When MgZnSe2 (P3m1, #156) is calculated with LDA, the volume is 23.4 Å³ per atom.

We ran LDA on FeIr2Ge (Fm-3m, #225) and found that its volume is 13.3 Å³ per atom.

We ran r²SCAN on ZrAg2Ga (Fm-3m, #225) and found that its volume is 17.9 Å³ per atom.

When Sn5SiC4 (Cm) is calculated with PBEsol, the volume is 17.0 Å³ per atom.

We ran HSE06 on In4BiS3 (I4/mmm, #139) and found that its volume is 24.6 Å³ per atom.

When Au3SbO4 (P-43n, #218) is calculated with MACE-MPA-0 (machine-learned potential), the volume is 16.0 Å³ per atom.

When Mo2Ag3Co3 (Amm2, #38) (uniaxially strained by -3% along [010]) is calculated with PET-OMat-S (machine-learned potential), the volume is 14.7 Å³ per atom.

When WO3 (P-421m) (-0.8% uniaxial strain along [001]) is calculated with HSE06, the volume is 13.9 Å³ per atom. Experiment gives unstrained WO3 (P21/c) a volume of 13.24 Å³/atom (diffraction).

We ran WC on Ti3NbO8 (Cmmm, #65) and found that its volume is 9.5 Å³ per atom.

We ran PBEsol on UCu2Si2 (P4/nmm, #129) and found that its volume is 15.2 Å³ per atom. In experiments on UCu2Si2 (I4/mmm), the volume is 15.75 Å³/atom (diffraction).

When RuCu (Pm-3m) is calculated with PBEsol, the volume is 12.4 Å³ per atom.

We ran PBEsol on Rh5Ge (C2/m, #12) and found that its volume is 13.7 Å³ per atom.

When HgZnSSe (P6_3mc, #186) is calculated with HSE06, the volume is 24.5 Å³ per atom.

When W2MoSe6 (P-6m2, #187) (pressure: 0.5 GPa) is calculated with rev-vdW-DF2, the volume is 20.9 Å³ per atom.

We ran MACE-MPA-0 (machine-learned potential) on Pt3Co3Ni4 (P3m1, #156) and found that its volume is 12.7 Å³ per atom.

When rutile-type WO2 (pressure: 4.5 GPa) is calculated with OFR2, the volume is 10.9 Å³ per atom. In experiments on WO2 (P21/c) at ambient pressure, the volume is 11.09 Å³/atom (diffraction).

We ran r²SCAN on Sr2RuSe4 (I4/mmm) and found that its volume is 26.4 Å³ per atom.

When Na2Nb2SeS5 (Cm, #8) is calculated with PBEsol, the volume is 19.6 Å³ per atom.

When Hf5CN4 (R-3m, #166) is calculated with LDA, the volume is 11.3 Å³ per atom.

When PbTi3O7 (P2_1/m, #11) is calculated with PBEsol, the volume is 12.1 Å³ per atom.

When Sn2Te (P6_3/mmc, #194) is calculated with PET-OMat-S (machine-learned potential), the volume is 31.1 Å³ per atom.

When BiAs3Te6 (P2_1/m, #11) is calculated with PBEsol, the volume is 30.6 Å³ per atom.

When hcp Cu (P6_3/mmc, #194) (ε_biax = +4.5% in the (0001) plane) is calculated with HSE06, the volume is 12.8 Å³ per atom. When unstrained Cu (Fm-3m) is measured, the volume is 11.49 Å³/atom (180 K, diffraction).

We ran r²SCAN on Pb6Hg2TeSSe6 (I4mm, #107) and found that its volume is 28.5 Å³ per atom.

When V5Pd (C2/m, #12) (ε_biax = -0.75% in the (001) plane) is calculated with PET-OMAD-S (machine-learned potential), the volume is 13.1 Å³ per atom.

We ran HSE06 on MgPd4O8 (R-3m, #166) and found that its volume is 12.4 Å³ per atom.

When Mg3Cu3Sb4 (P-43m, #215) is calculated with PBEsol, the volume is 23.8 Å³ per atom.

When Pt5CuAl4 (P4/mmm, #123) is calculated with r²SCAN-L, the volume is 14.4 Å³ per atom.

When In2SnC (P6_3/mmc, #194) is calculated with HSE06, the volume is 19.7 Å³ per atom.

We ran HSE06 on Cs2H2Te (C2/c, #15) (ε_biax = +2% in the (010) plane) and found that its volume is 36.5 Å³ per atom.

When Mo3Pt5 (Pbam) is calculated with HSE06, the volume is 15.0 Å³ per atom.

We ran MACE-MPA-0 (machine-learned potential) on SrS3 (P-42_1m, #113) and found that its volume is 23.7 Å³ per atom.